Computed values

RhPtSb2 in Pnnm, No. 58
functional: DFT-r2SCAN
formation energy: -0.47 eV/atom

CaTiTeO6 in Pna21, No. 33
functional: DFT-r2SCAN
formation energy: -2.45 eV/atom

BaHfN2 in P4/nmm, No. 129
functional: DFT-r2SCAN
formation energy: -1.57 eV/atom

Ce7SnO16 in Fm-3m
functional: DFT-r2SCAN
formation energy: -3.41 eV/atom

FrLi3Al8Sb4Te8 in I-4m2
functional: r2SCAN+D4
formation energy: -0.63 eV/atom

Ac5Si4 in Pnma, No. 62
functional: DFT-r2SCAN
formation energy: -0.64 eV/atom

AuGaO2 in R-3m, No. 166
functional: DFT-HSE06
formation energy: -1.19 eV/atom

NaYPt6Au2B2 in P6/mmm, No. 191
functional: DFT-r2SCAN
formation energy: -0.65 eV/atom

Bi17CmSb6Se36 in Pm, No. 6
functional: r2SCAN+rVV10
formation energy: -0.44 eV/atom

Hf3Ta2C5 in Immm
functional: DFT-r2SCAN
formation energy: -0.96 eV/atom

CsZn2AlTe4 in Ima2, No. 46
functional: HSE06+D3
formation energy: -0.66 eV/atom

GaO(OH) in P63mc, No. 186
functional: r2SCAN+rVV10
formation energy: -1.69 eV/atom
experimental value: GaO(OH) (Pnma): formation enthalpy -705.1 kJ/mol (powder, from solubility measurements and heat-capacity entropy)

CuSc7S6 in R-3, No. 148
functional: DFT-r2SCAN
formation energy: -1.84 eV/atom

CsNi4Ge3 in P4/mmm, No. 123
functional: r2SCAN+rVV10
formation energy: -0.13 eV/atom

Mg15NiO16 in P42/mmc, No. 131
functional: r2SCAN0
formation energy: -2.19 eV/atom

La3ZrSb5 in P63/mcm
functional: r2SCAN+rVV10
formation energy: -1.25 eV/atom